DFT results

| Formula | Symmetry | Method | Elastic shear modulus [GPa] | Modulus of elasticity [GPa] | lab value |
|---|---|---|---|---|---|
| LiPtCu6 | Fm-3m, #225 | r2SCAN | 55 | 147 | - |
| HoOs3IrP12 | R-3 | r2SCAN | 130 | 318 | - |
| SrCa3Al16O28 | P2 | r2SCAN | 50 | 131 | - |
| Cs2MnO2 | Ibam, #72 | r2SCAN+U | 7 | 19 | - |
| NbMo3N2 | P4mm, #99 | PBEsol | 155 | 400 | - |
| PdBe4 | I4/m, #87 | r2SCAN | 100 | 245 | - |
| Sr2AgHg2(AsO4)3 | I41/acd, #142 | r2SCAN | 22 | 61 | - |
| CsHf3SnBi4 | P6/mmm | r2SCAN | 14 | 34 | - |
| CoBiSb2 | Immm, #71 | r2SCAN+rVV10 | 59 | 145 | - |
| Zn3TeO6 (zinc orthotellurate) | Ia-3, #206 | r2SCAN | 59 | 157 | - |
| Mn2HF3 | P21/c, #14 | r2SCAN | 28 | 74 | - |
| Cs3CuO3 | P21/c | r2SCAN+U | 10 | 28 | - |
| Ca3YSe3I | Pm-3m | r2SCAN+rVV10 | 35 | 88 | - |
| MoRuB4 | P-6m2 | r2SCAN | 218 | 528 | - |
| Y2Sc4Si6O21 | C2/m, #12 | r2SCAN | 72 | 188 | - |
| Li7MgCu4Si4 | P-43m, #215 | r2SCAN | 55 | 132 | - |
| TiBi | P4/nmm | r2SCAN+D4 | 9 | 26 | - |
| Ag2InBTe4 | I-4, #82 | r2SCAN | 18 | 48 | - |
| TiMo2C2 | P-3m1, #164 | r2SCAN | 139 | 359 | - |
| Mg2Cu3Zn | R-3m | r2SCAN | 44 | 116 | - |
| WAs2Te2 | R3m | r2SCAN+rVV10 | 26 | 62 | - |
| RbBiO2 | C2/c, #15 | r2SCAN | 16 | 39 | - |
| Hf2BeB3 | P-6m2, #187 | r2SCAN | 209 | 477 | - |
| Ra6IrPt2 | C2/m, #12 | r2SCAN | 6 | 16 | - |
| InSbO4 (indium antimonate) | I41md, #109 | r2SCAN | 74.8 | 198 | - |
| GaGe2Si4As | R3m, #160 | r2SCAN | 61 | 147 | - |
| HgScTe | P4/nmm, #129 | r2SCAN | 20 | 54 | - |
| Ta4N5 | I4/m, #87 | r2SCAN | 183 | 460 | - |
| ZrNbAl6 | P4/mmm, #123 | r2SCAN | 105 | 245 | - |
| Nb2O5 | P21/c | r2SCAN | 64 | 166 | Nb2O5 (P2/m): shear modulus 58.5 GPa (polycrystal, 295 K, sonic resonance); Nb2O5 (phase not stated): Young's modulus 180 GPa (298 K) |
| CuAgP4 | P21/c | r2SCAN | 44 | 114 | - |
| BaBi4Sn4O15 | Cmc21 | r2SCAN | 56 | 139 | - |